First-principles data

wolframite-type manganese(II) molybdate
functional: r²SCAN+U
highest vibration at Γ, without the longitudinal shift: 831 cm⁻¹
expt.: MnMoO4 (C2/m): highest zone-centre phonon 944 cm⁻¹ (powder, Raman spectroscopy)

La2BiN (P4/nmm, no. 129)
functional: r²SCAN
highest vibration at Γ, without the longitudinal shift: 474 cm⁻¹

CaLaNiFeO6 (Pc)
functional: r²SCAN
highest vibration at Γ, without the longitudinal shift: 575 cm⁻¹

SmTiGe (P4/nmm, no. 129)
functional: r²SCAN
highest vibration at Γ, without the longitudinal shift: 252 cm⁻¹